Calculated properties

AgGeInO4 (space group I-4) | RPA@r2SCAN (remark: doubtful: it includes the strain energy of another functional's geometry) | formation energy: -1.40 eV/atom
In2AlGaSe4 (space group P1) | DFT (LDA) | calculated band gap: 0.32 eV
TiGe3O8 (space group P2/m) | DFT (PBEsol) | lowest optical phonon at the zone centre (negative if imaginary): 95.16 cm⁻¹ | mean lattice thermal conductivity at 300 K: 20.74 W/(m K) | mean lattice thermal conductivity at 300 K with a single isotope of each element: 21.26 W/(m K)
F (space group R-3m), under an applied pressure of 4.5 GPa | DFT (r2SCAN) | calculated band gap: 2.85 eV
H4La2S (space group R-3m) | TM | formation energy: -1.15 eV/atom
Hf2Zn (space group I4/mmm) | hybrid DFT (HSE06) | density of states within about 0.2 eV of the Fermi level: 0.539 states/eV per atom | mean Fermi velocity: 4.952 10⁵ m/s
HfN3Ti2 (space group Immm), cell parameters taken from Ti2NbN3 | DFT (PBEsol) | electron-phonon coupling constant λ: 0.647 | electrons' mean free path at 300 K: 4.698 nm
Ni8Sn (space group I4/mmm) | DFT (LDA) (remark: doubtful) | volume: 10.9 Å³/atom
BY2 (space group R-3m) | LAK | volume: 27.6 Å³/atom
Hf2O8SiSn (space group Immm) | DFT (r2SCAN) | bulk modulus: 236 GPa
AsHKNa (space group P3m1), cell parameters taken from KNaPH | DFT (PBEsol) | static dielectric constant: 12.2
O3PdSe (space group P2_1/m), biaxially strained by -0.8% in the (001) plane | rVV10 | energy relative to the unstrained cell: 0.125 meV/atom | mean in-plane stress, positive in tension: -0.159 GPa
Al3P2As (space group C222) | PET-OMat-S (machine-learned potential) | formation energy: -0.57 eV/atom
KCdSbBr5Cl (space group P1) | DFT (r2SCAN) (remark: doubtful) | hole mass (harmonic mean over directions): 3.345 m_e
Mg2O3Zn (space group Cc), biaxially strained by +1.2% in the (001) plane | DFT (r2SCAN) | lowest optical phonon at the zone centre (negative if imaginary): 122.4 cm⁻¹ | mean electronic relative permittivity: 3.225 | long-wavelength refractive index (mean over directions): 1.796
CuGdO2 (space group P6_3/mmc), biaxially strained by -3% in the (0001) plane | DFT (PBEsol) | lowest optical phonon at the zone centre (negative if imaginary): 28.60 cm⁻¹
AuBaCaP (space group F-43m) | DFT (PBEsol) | hole mass (harmonic mean over directions): 0.244 m_e | shear modulus (Hill average): 18.22 GPa | Young's modulus (Hill average): 48.76 GPa | elastic constant C11: 100.6 GPa | elastic constant C12: 25.10 GPa
L12 Fe3Pt, +3% biaxial strain parallel to (111), zero out-of-plane strain | MACE-MPA-0 (machine-learned potential) | energy relative to the unstrained cell: 27.38 meV/atom | mean in-plane stress, positive in tension: 10.61 GPa
GeNi2Si5Sr2 (space group Amm2), under an applied pressure of 6 GPa | DFT (r2SCAN) | density of states within about 0.2 eV of the Fermi level: 0.276 states/eV per atom
AuZn4Zr (space group P6/mmm) | r2SCAN+SOC | density of states within about 0.2 eV of the Fermi level: 0.383 states/eV per atom
InN (space group P-6m2) | DFT (LDA) (remark: without LO-TO splitting) | highest zone-center phonon: 308 cm-1 [measured: InN (F-43m): highest zone-centre phonon 457 cm⁻¹ (film, Raman scattering)]
Cr3FeW2 (space group Amm2), cell parameters taken from W2Cr3Mo | DFT (PBEsol) | lowest optical phonon at the zone centre (negative if imaginary): 115.0 cm⁻¹
CGeHf3 (space group Cmcm), cell parameters taken from Hf3SiC | MACE-MPA-0 (machine-learned potential) | lowest optical phonon at the zone centre (negative if imaginary): 81.09 cm⁻¹
defect chalcopyrite Ga2MgSe4 | DFT (LDA) | electron effective mass: 0.15 m_e
Hf3ZnAl3Si2 (space group P-62m) | hybrid DFT (HSE06) | density of states within about 0.2 eV of the Fermi level: 0.420 states/eV per atom
GaInNa2Te4 (space group I-4) | AK13 | mean electronic relative permittivity: 4.933 | long-wavelength refractive index (mean over directions): 2.221
BiH4P3Ra4 (space group R3m) | DFT (PBEsol) (remark: without LO-TO splitting) | highest zone-center phonon: 2106 cm-1
Ba2In2O5 (space group Ima2), +1% biaxial strain in the (001) plane | DFT (r2SCAN) | energy relative to the unstrained cell: 1.971 meV/atom | mean in-plane stress, positive in tension: 1.831 GPa
CsRbH2S2 (space group Pm), +1.5% biaxial strain in the (100) plane, other dimensions held | hybrid DFT (HSE06) | calculated smallest direct gap: 4.071 eV
Ca2HfS4 (space group I4/mmm) | DFT (LDA) | formation energy: -1.91 eV/atom
La3RuZn2 (space group P4/mmm), -2.4% biaxial strain in the (001) plane | DFT (r2SCAN) (remark: without LO-TO splitting) | highest zone-center phonon: 130 cm-1
Be4MgS2Se3 (space group Imm2), cell parameters taken from CdBe4S2Se3 | hybrid DFT (HSE06) | calculated smallest direct gap: 3.565 eV